Simulation summary

SrCdO2 (space group Pnma) was studied in PBEsol, where its harmonic mean of the directional hole effective masses equals 1.425 m₀, its polycrystalline shear modulus in the Voigt-Reuss-Hill approximation equals 48.35 GPa, its E$_{Hill}$ equals 125.5 GPa, its isotropic Poisson ratio (VRH) equals 0.298 and its polycrystalline longitudinal sound velocity equals 5.091 km/s.

Within r2SCAN, Rb3Sc3TeSe5 (space group Cm) is found to have a harmonic mean of the directional hole effective masses of 0.414 m₀, a highest zone-center phonon frequency of the computed cell of 267.8 cm⁻¹ and an alloy formation enthalpy from the R$\bar{3}$m parent compounds RbScTe$_2$ and RbScSe$_2$ of 10.69 meV atom⁻¹.

AuS$_2$Br (space group C222$_1$) was studied in r2SCAN+D3(BJ) (remark: doubtful), where its harmonic mean of the directional hole effective masses equals 0.983 m₀.

Mg$_2$CdZn$_2$Te$_5$ (space group I$\bar{4}$m2) was studied in r2SCAN+D4, where its harmonic mean of the directional hole effective masses equals 0.355 m₀.

Within LDA, Sr$_3$Sc$_2$Au$_2$O$_5$Se$_2$ (space group I4/mmm) is found to have a harmonic mean of the directional hole effective masses of 0.539 m₀.

Within PBEsol+D3, Rb$_3$SbF$_6$ (space group R3) (remark: doubtful) is found to have a harmonic mean of the directional hole effective masses of 5.601 m₀.

Within vdW-DF3-opt2, Sr$_3$Ca$_3$Ga$_4$As$_8$ (space group C2) is found to have a harmonic mean of the directional hole effective masses of 0.189 m₀.

CsSrCO3F (space group P-6m2) was studied in PBEsol (remark: doubtful), where its harmonic mean of the directional hole effective masses equals 2.003 m₀.

monoclinic Pb6SeSTe4 (space group C2/m) was studied in PBEsol (remark: doubtful), where its harmonic mean of the directional hole effective masses equals 0.105 m₀.

AgCuIn2SeS3 (space group P1) was studied in r2SCAN, where its harmonic mean of the directional hole effective masses equals 0.258 m₀, its highest zone-center phonon frequency of the computed cell equals 310.7 cm⁻¹ and its alloy formation enthalpy from the I$\bar{4}$ parent compounds AgCuIn$_2$Se$_4$ and AgCuIn$_2$S$_4$ equals 1.886 meV atom⁻¹.

Within LDA, Mg$_3$GeC$_2$N$_6$ (space group C2/m) is found to have a harmonic mean of the directional hole effective masses of 1.045 m₀, a polycrystalline shear modulus in the Voigt-Reuss-Hill approximation of 29.58 GPa, an E$_{Hill}$ of 80.06 GPa, a highest zone-center phonon frequency of the computed cell of 2090 cm⁻¹, an isotropic Poisson ratio (VRH) of 0.353 and a polycrystalline longitudinal sound velocity of 6.456 km/s.

Ba$_2$SrS$_3$ (space group P$\bar{3}$m1) was studied in optB88-vdW, where its harmonic mean of the directional hole effective masses equals 0.576 m₀.

Within LDA, CdSiBr$_6$ (space group R$\bar{3}$) (remark: doubtful) is found to have a harmonic mean of the directional hole effective masses of 1.374 m₀.

Within r2SCAN, Li$_2$ZnSi (space group F$\bar{4}$3m) is found to have a harmonic mean of the directional hole effective masses of 0.124 m₀.

Within r2SCAN+rVV10, ordered VI$_{0.75}$Br$_{1.25}$ (space group Cm) (remark: not the ground state; doubtful) is found to have a harmonic mean of the directional hole effective masses of 4.007 m₀.

Within SCAN, SrAl$_2$Ge$_2$O$_8$ (space group P$\bar{3}$) (remark: doubtful) is found to have a harmonic mean of the directional hole effective masses of 5.860 m₀.

Within r2SCAN, ordered CaS$_{0.2}$Se$_{0.8}$ (space group Immm) is found to have a harmonic mean of the directional hole effective masses of 0.451 m₀.

RaPbTeO$_6$ (space group P312) was studied in r2SCAN+rVV10 (remark: doubtful), where its harmonic mean of the directional hole effective masses equals 2.600 m₀.

triclinic K2InBiI5Br (space group P1) was studied in r2SCAN, where its harmonic mean of the directional hole effective masses equals 0.281 m₀, its highest zone-center phonon frequency of the computed cell equals 117.3 cm⁻¹ and its alloy formation enthalpy from the R3 parent compounds K$_2$InBiBr$_6$ and K$_2$InBiI$_6$ equals 1.560 meV atom⁻¹.

Rb$_2$SiP$_2$ (space group Ibam) was studied in r2SCAN, where its harmonic mean of the directional hole effective masses equals 0.884 m₀.

Within WC, LiTiNO (space group P$\bar{6}$m2) is found to have a harmonic mean of the directional hole effective masses of 1.140 m₀.

Within PBEsol, CaMg$_5$P$_4$ (space group P$\bar{3}$m1) is found to have a harmonic mean of the directional hole effective masses of 0.309 m₀, a polycrystalline shear modulus in the Voigt-Reuss-Hill approximation of 35.55 GPa, an E$_{Hill}$ of 89.49 GPa, an elastic stiffness coefficient c$_{11}$ of 117.0 GPa and an elastic stiffness coefficient c$_{12}$ of 49.76 GPa.

Within OFR2, AuGeAs (space group R3m) is found to have a harmonic mean of the directional hole effective masses of 0.218 m₀.

Within r2SCAN, BaAuSi$_2$P$_3$ (space group P2$_1$/m) is found to have a harmonic mean of the directional hole effective masses of 0.412 m₀.

Within optPBE-vdW, CsBaBr$_3$ (space group Pnma) is found to have a harmonic mean of the directional hole effective masses of 1.681 m₀.

Sr$_3$CaN$_2$Br$_2$ (space group R$\bar{3}$m) was studied in PBEsol, where its harmonic mean of the directional hole effective masses equals 2.131 m₀, its polycrystalline shear modulus in the Voigt-Reuss-Hill approximation equals 35.98 GPa, its E$_{Hill}$ equals 88.84 GPa, its elastic stiffness coefficient c$_{11}$ equals 102.1 GPa and its elastic stiffness coefficient c$_{12}$ equals 30.80 GPa.

Within WC, CuAu-ordered copper gallium sulfide is found to have a harmonic mean of the directional hole effective masses of 0.281 m₀. As measured, CuGaS2 (I-42d) has a hole mass of 0.69 m_e (single crystal, Hall-effect analysis).

AgZnAsO$_4$ (space group I$\bar{4}$) was studied in PBEsol (remark: doubtful), where its harmonic mean of the directional hole effective masses equals 2.186 m₀.

Within r2SCAN+D4, CaHgAsCl (space group R$\bar{3}$m) (remark: doubtful: the gap is so narrow that the bands may be inverted) is found to have a harmonic mean of the directional hole effective masses of 0.220 m₀.

Within LDA, ordered AlAs$_{0.25}$Sb$_{0.75}$ (space group Amm2) is found to have a harmonic mean of the directional hole effective masses of 0.175 m₀.

AcRhH6 (space group R-3m) was studied in PBEsol+SOC, where its harmonic mean of the directional hole effective masses equals 0.448 m₀.

Ag$_2$HgSiS$_4$ (space group I$\bar{4}$2m) was studied in PBEsol (remark: doubtful: two programs disagree under PBEsol), where its harmonic mean of the directional hole effective masses equals 0.850 m₀.